{"formula": "BiSbSe3", "case": "two-dimensional (2D) nanosheet, strained +1% along both in-plane axes", "xc": "PET-MAD-S 1.6 (machine-learned potential)", "remark": "without LO-TO splitting", "ω_max(Γ) [1/cm]": 196}
{"formula": "w-BN", "sg": "P6_3mc, #186", "lab value": "BN (hexagonal (h-BN), P63/mmc): smallest direct gap 6.45 eV (film, doped, 300 K, photocurrent excitation spectroscopy)", "xc": "HSE06", "theoretical minimum vertical band gap [eV]": 9.894}
{"formula": "KTi2TaO6", "sg": "P4mm, #99", "case": "pressurized to 10 GPa", "xc": "GGA-PBE", "remark": "not the ground state", "net magnetic moment μ [μ_B/atom]": 0.15}
{"formula": "HgZn5S4Se2", "sg": "Cm, #8", "case": "(001) plane strained biaxially by +0.5%", "xc": "PBE+D3", "theoretical energy gap [eV]": 1.13}
{"formula": "TiSeS", "sg": "P-3m1, #164", "xc": "PBE+D3(BJ)", "elastic stiffness c33 [GPa]": 62.05, "elastic stiffness c44 [GPa]": 22.13, "Poisson's ratio νH in the Hill approximation": 0.201}
{"formula": "Sr2MnSnO6", "sg": "I4/m, #87", "xc": "GGA-PBE", "highest spin magnetic moment among all atomic sites [μ_B]": 2.772}
{"formula": "Ta3AlC2", "sg": "P63/mmc", "case": "+3% uniaxial strain along [0001]", "xc": "LDA", "electronic density of states near the Fermi level (within about 0.4 eV) [states/eV per atom]": 0.179, "strain-induced change in total energy [meV/atom]": 11.60, "applied uniaxial stress (σ > 0 for tension) [GPa]": 9.792}
{"formula": "PbF4", "sg": "I4/mmm, #139", "case": "pressurized to 8 GPa", "xc": "PBE+D3(BJ)", "ΔV/V [%]": -16.61}
{"formula": "wurtzite MgS", "sg": "P6_3mc, #186", "lab value": "MgS (Fm-3m): volume 17.61 Å³/atom (diffraction)", "xc": "r²SCAN", "V/N [Å3/atom]": 22.6}
{"formula": "In2GaNAs2", "sg": "Imm2", "xc": "LDA", "V/N [Å3/atom]": 21.1}
{"formula": "Cs4CdPb3Br12", "sg": "Im-3m", "case": "+2.4% biaxial strain in the (001) plane", "xc": "HSE06@PBE", "theoretical energy gap [eV]": 2.21}
{"formula": "ZrOS", "sg": "F-43m", "xc": "GGA-PBE", "hole effective mass (harmonic mean over directions) [mₑ]": 0.563}
{"formula": "In5GaN6", "sg": "P3m1, #156", "case": "(0001) plane strained biaxially by -1.5%", "xc": "GGA-PBEsol", "lattice constant a [Å]": 3.427, "c-axis length [Å]": 17.14, "mass density [g/cm³]": 6.932, "average distance from each atom to its closest neighbor [Å]": 2.087, "shortest N nearest-neighbour distance [Å]": 1.926, "maximum distance from N to its first-shell neighbors [Å]": 2.174}
{"formula": "Be3CdS2Te2", "sg": "R3m", "xc": "vdW-DF-cx", "theoretical minimum vertical band gap [eV]": 1.618}
{"formula": "ZnIn2PbO6", "sg": "P-6m2, #187", "xc": "MACE-MPA-0 (machine-learned potential)", "V/N [Å3/atom]": 13.7}
{"formula": "TlSe-type KInS2", "sg": "I4/mcm", "xc": "MACE-MPA-0 (machine-learned potential)", "remark": "without LO-TO splitting", "ω_max(Γ) [1/cm]": 322}
{"formula": "MgZnPI", "sg": "P3m1, #156", "xc": "PET-OMat-S (machine-learned potential)", "V/N [Å3/atom]": 29.4}
{"formula": "Ca4Bi2O", "sg": "I4/mmm", "case": "+1.5% uniaxial strain along [001]", "xc": "GGA-PBEsol", "theoretical minimum vertical band gap [eV]": 1.035}
{"formula": "CuCdS2", "sg": "P-4m2", "xc": "GGA-PBE", "heat of formation [eV per atom]": -0.35}
{"formula": "AgAu2Bi", "sg": "F-43m, #216", "xc": "SevenNet-0 (machine-learned potential)", "remark": "without LO-TO splitting", "ω_max(Γ) [1/cm]": 81}
{"formula": "VW2CN2", "sg": "P3m1, #156", "case": "pressurized to 2 GPa", "xc": "r²SCAN", "electronic density of states near the Fermi level (within about 0.4 eV) [states/eV per atom]": 0.531}
{"formula": "Al3B3N4As2", "sg": "Amm2, #38", "xc": "vdW-DF-cx", "theoretical minimum vertical band gap [eV]": 1.078}
{"formula": "ordered Ga0.5Al0.5P", "sg": "P3m1, #156", "xc": "PET-OMAD-S (machine-learned potential)", "remark": "without LO-TO splitting", "ω_max(Γ) [1/cm]": 430}
{"formula": "InTe", "sg": "C2/m, #12", "lab value": "InTe (Fm-3m): volume 29.22 Å³/atom (diffraction)", "xc": "PBEsol+D3", "V/N [Å3/atom]": 29.3}
{"formula": "ilmenite KSbO3", "case": "under +6.75% shear between [0001] and [11-20]", "xc": "GGA-PBE", "CBM effective mass [mₑ]": 0.45}
{"formula": "β-Si3N4", "sg": "P63/m", "case": "+3.6% biaxial strain in the (0001) plane, other dimensions held", "xc": "GFN1-xTB (tight binding)", "strain-induced change in total energy [meV/atom]": 40.57, "average in-plane stress (tensile positive) [GPa]": 14.81}
{"formula": "B2NP", "sg": "R3m, #160", "xc": "MACE-MPA-0 (machine-learned potential)", "polycrystalline shear modulus in the Voigt-Reuss-Hill approximation [GPa]": 115.1, "Young's modulus E in the Hill approximation [GPa]": 293.6, "elastic stiffness c11 [GPa]": 327.2, "elastic stiffness c12 [GPa]": 125.6, "elastic stiffness c13 [GPa]": 146.8, "elastic stiffness c33 [GPa]": 521.5}
{"formula": "In2Ga2AlN5", "sg": "C222_1, #20", "case": "-0.5% [010] uniaxial strain", "xc": "HSE06@PBE", "theoretical minimum vertical band gap [eV]": 1.664}
{"formula": "NbMo3C2N2", "sg": "P3m1, #156", "case": "(0001) plane strained biaxially by +2.4%", "xc": "GGA-PBEsol", "theoretical energy gap [eV]": 0.00}
{"formula": "Mg16Eu2Pt7", "sg": "Cmmm", "xc": "PBE+U", "heat of formation [eV per atom]": -0.62}
{"formula": "LuLaIr6B4", "sg": "P6/mmm, #191", "case": "+1.5% [0001] uniaxial strain", "xc": "PET-OMat-S (machine-learned potential)", "V/N [Å3/atom]": 13.8}
{"formula": "PbSn3O4", "case": "two-dimensional (2D) nanosheet, uniaxial strain of +1.2% parallel to the shortest primitive vector", "xc": "GGA-PBEsol", "remark": "doubtful", "EA [eV]": 2.17}